Calculated properties

| formula | symmetry | system | theory | remark | theoretical Eg [eV] | measured |
|---|---|---|---|---|---|---|
| Sr3Sb2O8 | R-3m | - | HISS+SOC | - | 5.69 | - |
| MnGa₄ | Pnnm | - | PBEsol | not the ground state | 0.00 | MnGa4 (Im-3m): band gap 0 eV (a metal, no gap) |
| CaAlGaTe4 | Ama2 | - | PBEsol+D3 | - | 0.78 | - |
| Cs₄RbCuO₂Te | P4/mmm | keeping the Cs₄RbCuO₂Se lattice | HSE06 | - | 2.01 | - |
| Zn₃In₂O₆ | R3m | +3% (0001) biaxial strain, out-of-plane dimension fixed | HSE06 | - | 2.16 | unstrained Zn3In2O6 (lamellar, wurtzite-type ZnO slabs interspersed with InO3 lamella, R-3m): band gap 2.6 eV |
| CaAsS₃ | R3̄ | - | HSE06+D3 | - | 3.20 | - |
| CdZn₃SeTe₃ | Amm2 | - | GW (G0W0 from r²SCAN) | - | 1.88 | - |
| Cd₅ZnSeS₃Te₂ | Cm | - | HISS+SOC | - | 1.58 | - |
| HgBiP | R3m | - | HSE06 | - | 0.00 | - |
| KSrHgSb | F-43m | - | WC | - | 0.91 | - |
| Nb₃WO₆ | R3 | - | HSE06 | - | 0.00 | - |
| CsRb4ICl4 | Imm2 | - | HSE06 | - | 5.04 | - |
| GeClBr | Pnma | - | vdW-DF | - | 2.84 | - |
| A-gadolinium(III) oxide | - | - | HSE06 | - | 5.35 | Gd2O3 (bixbyite, Ia-3): band gap 5.3 eV |
| dizirconium silicide | I4/mcm | - | HISS | - | 0.00 | band gap 0 eV (tetragonal, metallic, no gap) |
| Sr₂LiO₂Br | R3̄m | - | r²SCAN+D4 | - | 3.48 | - |
| K₃ScCl₆ | R3̄ | ε_[0001] = +0.8%, uniaxial | PBEsol | - | 4.24 | - |
| Mg₃Ti₂Ru | P4/mmm | keeping the Mg₃Sc₂Ru lattice | HSE12+SOC | - | 0.00 | - |
| BaPtSnSi2 | I4mm | - | r²SCAN+SOC | - | 0.00 | - |
| Mg3BeN2O | P4/mmm | - | evGW0@r²SCAN | - | 3.15 | - |
| tetragonal PbTiO3 | P4mm | - | HSE06 | - | 3.21 | - |
| GaAl₂B₂P₅ | R3m | - | sX-LDA | - | 1.09 | - |
| sodium metaborate | Cmc2₁ | - | PBEsol | - | 4.24 | - |
| YTiPt | P4/nmm | - | r2SCAN | - | 0.00 | - |